First-principles data

AM05 predicts that yttrium fluoride (space group Pm-3m) has a V/N of 20.6 Å3/atom. Measurements on YF3 (Pnma) find a volume of 11.96 Å³/atom (diffraction).
PET-OMat-S (machine-learned potential) gives MoRu3 (space group P-6m2) a V/N of 14.3 Å3/atom.
SevenNet-l3i5 (machine-learned potential) gives Sc2AlGaO6 (space group R3) (+2.4% biaxial strain in the (0001) plane) a V/N of 10.8 Å3/atom.
PBE+D3(BJ) gives CdSnO2 (space group P4mm) (at 3 GPa) a V/N of 15.7 Å3/atom.
PET-OMat-S (machine-learned potential) gives MnFeNi2 (space group I-4m2) (-1.5% uniaxial strain along [100]) (remark: not the ground state) a V/N of 10.9 Å3/atom.
GGA-PBEsol predicts that ordered Ga0.25Al0.75Sb (space group Pmm2) (at 8 GPa) has a V/N of 21.2 Å3/atom.
r²SCAN gives ordered Zn0.5Cd0.5O (space group P4/mmm) (+1.2% biaxial strain in the (100) plane) a V/N of 11.7 Å3/atom.
RPBE gives cubic cesium lead bromide (space group Pm-3m) a V/N of 46.4 Å3/atom. As measured, CsPbBr3 (Pm-3m) has a volume of 40.45 Å³/atom (diffraction).
r2SCAN+rVV10 predicts that SnAsBr (space group P3m1) has a V/N of 28.4 Å3/atom.
revTPSS gives CaFeOS (space group Cmc21) a V/N of 16.9 Å3/atom. Experiment gives CaFeOS (P63mc) a volume of 17.29 Å³/atom (293 K, diffraction).
rigid-ion Morse (force field) predicts that BaSrZrSnO6 (space group P42/m) (remark: doubtful) has a V/N of 14.2 Å3/atom.
PBE+D3(BJ) predicts that Sb2Se2Te (space group R-3m) has a V/N of 27.9 Å3/atom. Experiment gives Sb2Se2Te (R3m) a volume of 28.79 Å³/atom (diffraction).
r2SCAN+rVV10 predicts that alpha-beryllium chloride (space group Ibam) has a V/N of 21.5 Å3/atom. Experiment gives it a volume of 22.58 Å³/atom (diffraction).
GGA-PBEsol gives Cs2ZnSeSO6 (space group R-3m) (R-3m order with 100% unlike pairs) a V/N of 16.9 Å3/atom.
GGA-PBE predicts that Li4Au3Cu3Ge2 (space group Cm) has a V/N of 16.8 Å3/atom.
LDA predicts that η2-AlCu (+1.5% uniaxial strain along [001]) has a V/N of 13.4 Å3/atom. Experimentally, unstrained AlCu (C2/m) has a volume of 14.03 Å³/atom (diffraction).
PBE+U gives SrNdNiO4 (space group Cmcm) a V/N of 13.0 Å3/atom.
r²SCAN gives Sn2Si3 (space group Cm) (+1% biaxial strain in the (001) plane) a V/N of 25.7 Å3/atom.
r2SCAN+rVV10 gives rhombohedral graphite (C) (space group R-3m) (started as C2/m) a V/N of 8.7 Å3/atom. In the lab, it shows a volume of 8.74 Å³/atom (diffraction).
LDA gives magnesite (magnesium carbonate) a V/N of 9.1 Å3/atom. Measurements on MgCO3 (R-3c) find a volume of 9.31 Å³/atom (diffraction).
GGA-PBEsol predicts that Sc3SnC (space group Pm-3m) has a V/N of 18.0 Å3/atom.
AM05 predicts that wurtzite InN (space group P63mc) (-4.5% biaxial strain in the (10-10) plane) has a V/N of 15.1 Å3/atom. Experimentally, unstrained InN (P63mc) has a volume of 15.39 Å³/atom (diffraction).
LDA gives TiVO4 (space group P21/c) a V/N of 9.8 Å3/atom.
PBE+U gives Gd3Cu4Ga4 (space group Cm) a V/N of 19.2 Å3/atom.